DFT results

Within PET-MAD-S 1.6 (machine-learned potential), monoclinic As1 Cd1 P1 (space group C2) (remark: doubtful: it relaxed to a cell whose proportions differ from the given one's by over 8%) is found to have a volume per atom of 22 Å³/atom.

C10F8 (space group P21/c) (at 1.5 GPa) was studied in rVV10, where its volume per atom equals 11 Å³/atom. In experiments on C10F8 (P21/c) at ambient pressure, the volume is 11.76 Å³/atom (100 K, diffraction).

Within SevenNet-l3i5 (machine-learned potential), rhombohedral O1 Zn1 (space group R3m) is found to have a volume per atom of 12 Å³/atom. Experiment gives O1 Zn1 (P63mc) a volume of 11.90 Å³/atom (293 K, diffraction).

Within PET-MAD-S 1.6 (machine-learned potential), monoclinic Ba1 Cd2 Rb2 S4 (space group C2/m) is found to have a lowest optical-branch frequency at the BZ center (negative for an imaginary mode) of 34.08 cm⁻¹.